Formula & Symmetry & Case & Theory & Remark & Result & experimental value \\
\hline
Bi₂SnTe₄ & - & two-dimensional structure & PET-OMat-S (machine-learned potential) & - & lowest optical phonon at the zone centre (negative if imaginary) 24.95 cm⁻¹ & - \\
La₂MgO₄ & No. 139 & [110], [001] shear strain component = +2.25% & r2SCAN+D4 & doubtful & hole mass (harmonic mean over directions) 1.710 m_e & - \\
BiSb₃Se₆ & No. 160 & - & PET-OMat-S+D3(BJ) (machine-learned potential) & - & bulk modulus 41 GPa & - \\
cubic CsPbBr3 & Pm-3m & - & PBE+D3(BJ) & - & shear modulus (Hill average) 9.23 GPa; Young's modulus (Hill average) 24.10 GPa; elastic constant C11 50.08 GPa; elastic constant C12 6.02 GPa; elastic constant C44 4.68 GPa & C44 = 2.45 GPa (at 420 K, by inelastic neutron scattering, on a single crystal); CsPbBr3 (Pnma): Young's modulus = 15.8 GPa \\